Computed values

Al2TeSe, sheet by GGA-PBEsol (remark: doubtful) → conduction band minimum below the vacuum level 3.73 eV
Mg2SSe (space group R3m, No. 160), (11-20) surface plane, 8.3 Å film by GGA-PBE → conduction band minimum below the vacuum level 3.34 eV
Al2TeS, two-dimensional (2D) nanosheet by r²SCAN (remark: doubtful) → conduction band minimum below the vacuum level 3.71 eV
PtSnSe4, two-dimensional (2D) nanosheet, under -2% of biaxial strain in its plane by HSE → conduction band minimum below the vacuum level 4.42 eV
TiZrPbSrO6 (space group I-4, No. 82), (100) surface plane, 11.4 Å film by HSE → conduction band minimum below the vacuum level 2.74 eV
ε-gallium telluride, two-dimensional (2D) nanosheet, 1 layer by HSE06@PBE → conduction band minimum below the vacuum level 3.57 eV
In3As2Sb (space group P3m1, No. 156), (11-20) surface plane, 8.8 Å film by HSE → conduction band minimum below the vacuum level 3.77 eV
monoclinic KO3Cl, (010) surface plane, 8.4 Å film by PBE0@PBE → conduction band minimum below the vacuum level 0.64 eV
matlockite-type BaFI (space group P4/nmm), (100) surface, 9.2 Å film by GGA-PBEsol → conduction band minimum below the vacuum level 1.48 eV
AlGa3InAs5 (space group Cm, No. 8), (010) surface plane, 4.1 Å film by GGA-PBE → conduction band minimum below the vacuum level 3.65 eV
Zn3Mg2S3Se2 (space group R3m, No. 160), (11-20) surface plane, 3.9 Å film by PW91 → conduction band minimum below the vacuum level 2.88 eV
zinc-blende ZnS, (110) surface plane, 9.5 Å film by PBEsol+U → conduction band minimum below the vacuum level 3.54 eV; vs measured: electron affinity = 3.8 eV ((110) face, photoemission ionisation energy minus band gap)
quartz-type germanium dioxide, (0001) surface plane, 9.5 Å film by GGA-PBE → conduction band minimum below the vacuum level 4.61 eV
Sn2TiS3Se3 (space group R3, No. 146), two-dimensional (2D) nanosheet, 3 layers by r2SCAN+rVV10 (remark: doubtful) → conduction band minimum below the vacuum level 6.20 eV
α-germanium selenide, two-dimensional (2D) nanosheet, 2 layers by HSE → conduction band minimum below the vacuum level 3.36 eV; vs measured: GeSe (Pnma): electron affinity = 4.27 eV (ionisation energy less the band gap)
MgO (space group Fm-3m), (001) surface, 6.2 Å film by r²SCAN → conduction band minimum below the vacuum level 1.30 eV; vs measured: MgO (Fm-3m): electron affinity = 1 eV